rhombohedral Bi2CaO6Sn (space group R-3, no. 148), -1.5% biaxial strain in the (0001) plane by AM05 → atomic volume 14.7 Å^3/atom
tetragonal Al3Ga2In2P7 (space group I-4m2, no. 119) by r2SCAN meta-GGA → atomic volume 21.8 Å^3/atom
monoclinic ordered IrGe0.25Si0.75 (space group Pm, no. 6) by PET-OMat-S (machine-learned potential) → min. optical phonon freq. at Γ (imag. as negative) 83.62 cm⁻¹
BiCrS2Br2 (space group Pmm2), +1.2% uniaxial strain along [010] by vdW-DF2 → net magnetization 0.50 μ_B/atom
monoclinic Al2LiNaO4 (space group Pc, no. 7), +1% biaxial strain in the (100) plane by WC → mh* (harmonic average over directions) 2.748 m0
ZrAs (space group P63/mmc), started as NiAs type by DFT (PBE) → mass per unit volume 6.555 g cm⁻³, average nearest-neighbor distance 2.764 Å, unit-cell parameter a 3.820 Å, unit-cell edge length c 6.662 Å, smallest separation between any zirconium atom and another atom 2.764 Å
hexagonal AlRu3SiY (space group P63/mmc, no. 194) by MACE-MPA-0 (machine-learned potential) → min. optical phonon freq. at Γ (imag. as negative) -60.15 cm⁻¹
SnGeSi2P4 (space group I-4) by AM05 (remark: doubtful: it includes the strain energy of another functional's geometry) → E_f 0.07 eV/atom
rhombohedral BGe2Ta (space group R3m, no. 160) by DFT (PBE) → N(E) within ~0.2 eV of EF 0.298 states/eV per atom, Fermi velocity averaged over the Fermi surface 7.398 10⁵ m/s
monoclinic HgMg5SSe3Te2 (space group Cm, no. 8), +1.2% biaxial strain in the (100) plane by DFT (PBEsol) → theoretical energy gap 1.31 eV
monoclinic ordered Sn0.4Ge0.6Se (space group C2/m, no. 12) by DFT (PBE) → E_f -0.29 eV/atom
orthorhombic AsIn4PSb2 (space group Fmm2, no. 42) by SevenNet-0 (machine-learned potential) → total energy with respect to the I-4-ordered phase 6.688 meV/atom
monoclinic GePb5Si2 (space group Cm, no. 8), on the lattice of Sn5GeSi2 by DFT (PBE) → theoretical energy gap 0.00 eV
SrSnTi2O6 (space group P4/mmm), on the lattice of SrSnZr2O6 by r2SCAN0 → theoretical smallest direct gap 3.801 eV
hexagonal Al6MoNb (space group P-6m2, no. 187) by DFT (PBEsol) → N(E) within ~0.2 eV of EF 0.644 states/eV per atom
rhombohedral ordered Mg0.5Zn0.5O (space group R3m, no. 160), +1.5% biaxial strain in the (0001) plane by DFT (PBE) → static relative permittivity 8.2
tetragonal Cl5CsPb2 (space group I4/mcm, no. 140), at 3 GPa by DFT (PBEsol) → unit-cell parameter a 7.858 Å, unit-cell edge length c 13.48 Å, mass per unit volume 5.783 g cm⁻³, average nearest-neighbor distance 2.872 Å, minimum first-shell distance around Pb 2.776 Å, first-shell Pb bond distance (max.) 3.048 Å [measured: Cl5CsPb2 (tetragonal layered, I4/mcm) at ambient pressure: a = 8.119, c = 14.749 Å (single crystal, 300 K, single-crystal X-ray diffraction)]
NbP (space group I41md) by DFT (PBE) (remark: doubtful) → G_Hill 101.4 GPa, VRH-averaged elastic modulus E 257.8 GPa, stiffness matrix element C11 317.8 GPa, stiffness matrix element C12 162.6 GPa, stiffness matrix element C13 120.5 GPa, stiffness matrix element C33 263.2 GPa [measured: C11 = 350 GPa (tetragonal non-centrosymmetric, single crystal, 77 K, ultrasound pulse-echo), C33 = 280 GPa (tetragonal, 1.8 K, ultrasound pulse-echo with density)]
SnGeS2 (space group Pm) by DFT (PBEsol) → average distance from the S site to its 6 nearest neighbors 2.863 Å
orthorhombic Co3Fe4Ni (space group Pmm2, no. 25), -2% biaxial strain in the (010) plane by DFT (PBE) → theoretical energy gap 0.00 eV
trigonal S (space group P3221, no. 154), +1.5% biaxial strain in the (0001) plane by rev-vdW-DF2 → min. optical phonon freq. at Γ (imag. as negative) 18.54 cm⁻¹
rhombohedral KMnO4Sb (space group R-3, no. 148) by PBE+U → unit-cell parameter a 5.446 Å, unit-cell edge length c 30.14 Å
SnGe3Se4 (space group Pm), +2% uniaxial strain along [100], other dimensions held by rev-vdW-DF2 → theoretical smallest direct gap 0.867 eV
NiAs-type AsCo by DFT (PBEsol) → atomic volume 13.2 Å^3/atom [measured: AsCo (Cmcm): volume = 13.43 Å³/atom (diffraction)]